DFT results

We ran r2SCAN on AlFeMn (P6$_3$/mmc, no. 194) and found that its largest local moment is 3.48 μ_B, its magnetization is 1.73 T, its absolute DOS spin polarization at E$_F$ is 41 % and its lowest energy among non-FM spin configurations, referenced to FM is 27 meV per magnetic atom. We ran r2SCAN on Os$_2$Ti$_3$ (P4/mmm, no. 123) and found that its largest local moment is 0.79 μ_B, its magnetization is 0.03 T, its absolute DOS spin polarization at E$_F$ is 28 % and its lowest energy among non-FM spin configurations, referenced to FM is -15 meV per magnetic atom. When a (010)-oriented surface of VTi$_5$C$_3$ (C2/m, no. 12) is calculated with r2SCAN, the work function φ is 3.45 eV. When the (102) surface of MgGeP2 (I-42d) is calculated with r2SCAN (remark: on (102), nearest to Ge and P), the activation barrier E$_a$ for dissociative adsorption of H$_2$(g) calculated with the r2SCAN functional is 0.407 eV, the r2SCAN H$_2$* dissociation barrier is 0.54 eV and the energy of the H$_2$ dissociation transition state with the r2SCAN functional is 0.41 eV. We ran r2SCAN+rVV10 on the (0001) surface of InGaSe2 (P3m1) (remark: from the mean of two unlike faces) and found that its semilocal electron affinity χ = E$_{vac}$ − E$_C$ is 4.36 eV and its ionization potential (semilocal DFT) is 5.19 eV. When Zn15RuO16 (P1) is calculated with r2SCAN, the atomic volume is 12.0 Å³/atom. When nevskite (bismuth monoselenide) is calculated with HSE06 with spin-orbit coupling, the calculated energy band gap is 0.00 eV. We ran r2SCAN+U on SnTi$_2$O$_6$ (C2/m, no. 12) and found that its bulk modulus K is 207 GPa. When CoGa15Bi8P8 (C2) is calculated with r2SCAN+rVV10, the ΔH$_f$ is -0.16 eV/atom. We ran r2SCAN+rVV10 on a (010)-oriented surface of Au$_2$O$_7$Se$_2$ (Pcca, no. 54) and found that its ionization potential (IP) is 5.85 eV. When calcium titanium trioxide (R-3, no. 148) is calculated with r2SCAN+U, the magnetization M is 0.00 μB/atom. When boron nitride (Fmm2, no. 42) is calculated with r2SCAN, the ε$_∞$ (r2SCAN) is 3.81. When BN (F-43m) is measured, the electronic permittivity is 4.5.